Within GAM, PbGe2SSeTe (I4mm) is found to have a V/N of 29.7 Å³ per atom.
Within r²SCAN, LiZn2GaS4 (I-42m) is found to have a V/N of 19.7 Å³ per atom.
Within PET-MAD-S 1.6 (machine-learned potential), AlGaNP (P1) (uniaxial strain ∥ [100]: +0.75%) is found to have a V/N of 15.2 Å³ per atom.
LiIn2SbTe2 (I-4m2) (-1.5% (110) biaxial strain) was studied in HSE06, where its V/N equals 33.3 Å³ per atom.
Within r²SCAN, Ca4Cu4As2BiSb (Imm2) is found to have a V/N of 22.0 Å³ per atom.
SrZnO2 (R-3m) (+1.2% (0001) biaxial strain) was studied in SevenNet-0 (machine-learned potential), where its V/N equals 20.1 Å³ per atom. Experimentally, unstrained SrZnO2 (Pnma) has a volume of 13.90 Å³/atom (diffraction).
Within r²SCAN, Al2C (P6_3/mmc) is found to have a V/N of 13.1 Å³ per atom.
NiSnSb (F-43m) was studied in BLYP, where its V/N equals 22.9 Å³ per atom.
K2GeSeTe (P2_1/m) was studied in LDA, where its V/N equals 33.4 Å³ per atom.
ordered GaP0.5As0.5 (Pmc2_1) was studied in GFN1-xTB (tight binding), where its V/N equals 23.2 Å³ per atom.
Within PBEsol, RbZn2BO3Cl2 (R32) (P = 6 GPa) is found to have a V/N of 17.3 Å³ per atom.
BaRuP (P4/nmm) was studied in GAM, where its V/N equals 26.8 Å³ per atom.
Within AM05, SrGaAs (P3m1) is found to have a V/N of 25.4 Å³ per atom.
Within PBEsol, Ga2Te2Se (I41md) is found to have a V/N of 34.0 Å³ per atom.
ZnMnO3 (R-3) was studied in SevenNet-l3i5 (machine-learned potential), where its V/N equals 10.3 Å³ per atom.
Within PBEsol, Sc3NbN4 (Cmmm) is found to have a V/N of 10.8 Å³ per atom.
Within PBEsol, Ga2AlInAs3Sb (Cm) is found to have a V/N of 25.4 Å³ per atom.
Within r2SCAN-L, Al2TaNbO8 (Immm) is found to have a V/N of 10.4 Å³ per atom.
ordered Ba0.5Ca0.5AuAg (P-3m1) was studied in PET-OMAD-S (machine-learned potential), where its V/N equals 24.7 Å³ per atom.
Within r2SCAN+rVV10, HfTiCoNi (Amm2) is found to have a V/N of 14.4 Å³ per atom.
Within HSE06, La2Rh3Ni (R-3m) is found to have a V/N of 17.8 Å³ per atom.
Within r2SCAN+SOC, ZrNbSi2Sb2 (P4mm) is found to have a V/N of 19.3 Å³ per atom.
zinc-blende GaAs (F-43m) (+2% biaxial strain in the (110) plane) was studied in PBEsol+D3, where its V/N equals 23.4 Å³ per atom. Experiment gives unstrained GaAs (F-43m) a volume of 22.59 Å³/atom (diffraction).
Within PBEsol, SrNiLiGa (R3m) is found to have a V/N of 20.3 Å³ per atom.